DFT results

W3Mo2 in C2/m, (001) surface, 5.0 Å film by rev-vdW-DF2 => work function φ 4.07 eV
B2 AuZn in Pm-3m, no. 221, (110) slab, 9.0 Å slab by WC => work function φ 4.81 eV
NbS2 in P42/mnm, (001) surface, 9.9 Å film by DFT (PBE) => work function φ 4.87 eV
NbB2, (11-20) film, about 9 Å thick by optB86b-vdW => work function φ 4.87 eV
rhombohedral GeSb2STe3 in R3m, no. 160, two-dimensional (2D) nanosheet, number of layers: 2 by rev-vdW-DF2 (remark: doubtful) => work function φ 5.44 eV
Pb3SiC2, B substituting for C (4-fold site) in a sheet, 1 in 8 by DFT (PBEsol) (remark: doubtful) => work function φ 4.52 eV
cubic LiAg2Ge in Fm-3m, no. 225, (110) slab, 11.4 Å slab by DFT (PBE) => work function φ 4.20 eV
orthorhombic Cu3Zn in Pmmm, no. 47, (110) slab, 6.3 Å slab by DFT (PBEsol) => work function φ 4.81 eV
WTe2 in Pmn21, sheet, 2 layers by PBE+D3(BJ) (remark: doubtful: the result may have an error that comes from the set-up or the analysis) => work function φ 4.36 eV [expt.: WTe2 (Pmn21): work function = 4.9 eV ((001) face, laser ARPES)]
ThCr2Si2-type BaRh2As2, (101) slab, 3.8 Å slab by DFT (PBEsol) => work function φ 4.37 eV
Mo2VS4Se2 in Cm, sheet, 1 layer by PBE+D3(BJ) (remark: doubtful) => work function φ 5.42 eV
TaSi2 (tantalum disilicide), (0001)-oriented film, ≈11 Å thick, Ta → Ti substitution at the outermost Ta sites by r²SCAN+SOC => work function φ 3.92 eV
hexagonal Ta5NbN6 in P-62m, no. 189, (10-10) slab, 4.5 Å slab by rev-vdW-DF2 => work function φ 4.83 eV
orthorhombic WMoGe2Si2 in Amm2, no. 38, (010) slab, 4.6 Å slab by DFT (PBE) => work function φ 4.44 eV
hexagonal Li2MgPb in P6_3/mmc, no. 194, (0001) slab, 17.3 Å slab by DFT (PBEsol) (remark: doubtful: the k-mesh, or the interpolation on it, may be too coarse) => work function φ 2.94 eV
ZrTe5 (zirconium pentatelluride), neutral point defect Vac_Te (next to 4 Te and 2 Zr) in a sheet, 36-atom supercell by DFT (PBEsol) (remark: doubtful) => work function φ 4.43 eV